First-principles data

According to PBE, Li2CaSi (space group P4/mmm, #123) (P4/mmm order with 33% unlike pairs) has a ρ of 1.624 g/cm3 and a mean NN distance of 2.767 angstrom. At the PBE+D3(BJ) level, VSTe (space group P-3m1, #164) shows a ρ of 5.775 g/cm3, a mean NN distance of 2.451 angstrom, a lattice parameter a of 3.351 angstrom, a length of lattice vector c of 12.45 angstrom and an average distance from the V site to its 6 nearest neighbors of 2.514 angstrom. At the rev-vdW-DF2 level, PbHgSe2 (space group P-6m2) shows a ρ of 6.514 g/cm3, a mean NN distance of 2.730 angstrom, a lattice parameter a of 4.326 angstrom, a length of lattice vector c of 17.80 angstrom and an average distance from the Hg site to its 3 nearest neighbors of 2.598 angstrom. At the PBEsol level, TaSiCSn (space group P3m1, #156) shows a ρ of 8.582 g/cm3, a mean NN distance of 2.177 angstrom, a lattice parameter a of 3.142 angstrom, a length of lattice vector c of 23.06 angstrom and an average distance from the Ta site to its first coordination shell of 2.776 angstrom. At the r2SCAN level, Ta2MoRu3Si3 (space group Amm2, #38) shows a ρ of 10.84 g/cm3, a mean NN distance of 2.494 angstrom, a lattice parameter a of 3.754 angstrom, a cell length b of 10.77 angstrom, a length of lattice vector c of 6.409 angstrom and an average distance from the Ta site to its 11 nearest neighbors of 2.809 angstrom. At the PBEsol level, CsCu2I3 (space group Cmcm, #63) shows a ρ of 5.138 g/cm3, a mean NN distance of 2.791 angstrom, a lattice parameter a of 11.35 angstrom, a cell length b of 13.62 angstrom, a length of lattice vector c of 5.358 angstrom and an average distance from the I site to its first coordination shell of 2.624 angstrom. In the lab, it shows a density of 5.01 g/cm³ (single crystal) and a = 10.548, b = 13.172, c = 6.097 Å (diffraction, on the paper's own axes). According to PBE+D3(BJ), NbVW2S4Se4 (space group P-6m2, #187) has a ρ of 7.089 g/cm3, a mean NN distance of 2.473 angstrom, a lattice parameter a of 3.255 angstrom, a length of lattice vector c of 24.40 angstrom and an average distance from the V site to its 6 nearest neighbors of 2.373 angstrom. At the r2SCAN level, BaPd2Bi2 (space group P4/mmm) shows a ρ of 9.175 g/cm3, a mean NN distance of 2.976 angstrom, a lattice parameter a of 4.644 angstrom, a length of lattice vector c of 6.446 angstrom and an average distance from the Bi site to its 5 nearest neighbors of 2.866 angstrom.